Calculated properties

Task: estimate the DFT-PBE result for GaInPSb [P3m1, trigonal] (+1.2% (0001) biaxial strain).
Answer: volume 28.7 Å³ per atom

Q: What does DFT-PBEsol give for ScGdTe2 [R-3m, rhombohedral]?
A: The volume is 26.7 Å³ per atom.

Q: What does DFT-r2SCAN give for GaAlNP [Pmm2]?
A: The volume is 15.1 Å³ per atom.

Q: What does PET-OMAD-S (machine-learned potential) give for SnPbCs2Br6 [P4/mmm, tetragonal]?
A: The volume is 39.3 Å³ per atom.

Task: estimate the DFT-PBEsol result for AlCuAgPt [Pmmm, orthorhombic] ([010] axis strained uniaxially by +1%).
Answer: volume 14.2 Å³ per atom

Q: What does PBE+D3(BJ) give for Sn5CdO6 [Cm, monoclinic]?
A: The volume is 17.4 Å³ per atom.

Task: estimate the DFT-PBE result for α-quartz germanium oxide (-1% (10-10) biaxial strain).
Answer: volume 14.2 Å³ per atom
When unstrained GeO2 (P3121) is measured, the volume is 13.54 Å³/atom (298 K, diffraction).

Task: estimate the DFT-PBEsol result for Ga2In2P3As [R3m, rhombohedral] (+1.5% (0001) biaxial strain).
Answer: volume 23.9 Å³ per atom